Simulation summary

Task: estimate the DFT-PBEsol result for BiSc2O4Br (P4/mmm).
Answer: volume 18.0 Å³ per atom

Q: What does DFT (LDA) give for Ge3C (P3m1)?
A: The volume is 16.6 Å³ per atom.

Q: What does PET-MAD-S 1.6+D3(BJ) (machine-learned potential) give for ZnCd2S3 (I-4m2)?
A: The volume is 22.9 Å³ per atom.

Experimentally, AlAs (F-43m) has a volume of 22.67 Å³/atom (diffraction).
Q: What does PET-MAD-S 1.6 (machine-learned potential) give for zinc-blende AlAs (F-43m)?
A: The volume is 22.9 Å³ per atom.

Q: What does PW91 give for SnTiSr2O6 (Fm-3m)?
A: The volume is 13.0 Å³ per atom.

Task: estimate the DFT-r2SCAN result for LiMoC2 (R-3m).
Answer: volume 10.6 Å³ per atom

Task: estimate the PET-OMat-S (machine-learned potential) result for HfTi3CN3 (R3m).
Answer: volume 10.3 Å³ per atom

Task: estimate the SevenNet-0 (machine-learned potential) result for CoFe2 (Fmmm).
Answer: volume 11.0 Å³ per atom

Q: What does SevenNet-0 (machine-learned potential) give for ZnMg5O6 (Cmmm)?
A: The volume is 9.7 Å³ per atom.

Task: estimate the GFN1-xTB (tight binding) result for Ga8P6AsSb (Cm).
Answer: volume 23.4 Å³ per atom

As measured, RbBF4 (Pnma) has a volume of 15.61 Å³/atom (diffraction).
Task: estimate the AM05 result for RbBF4 (Cmcm).
Answer: volume 18.2 Å³ per atom

Measurements on La2O3 (Ia-3) find a volume of 18.62 Å³/atom (diffraction).
Q: What does TPSS give for A-La2O3?
A: The volume is 16.4 Å³ per atom.

Task: estimate the PET-OMat-S (machine-learned potential) result for Al3Ga3Ni2Pt2 (Pm).
Answer: volume 15.3 Å³ per atom

Q: What does SevenNet-l3i5 (machine-learned potential) give for AlB3P4 (P-43m)?
A: The volume is 12.9 Å³ per atom.

Task: estimate the MACE-MPA-0+D3(BJ) (machine-learned potential) result for In4TeSe2S (Pm).
Answer: volume 30.6 Å³ per atom

Task: estimate the DFT-r2SCAN result for Fe3Mn3Sb2P (P-6).
Answer: volume 14.6 Å³ per atom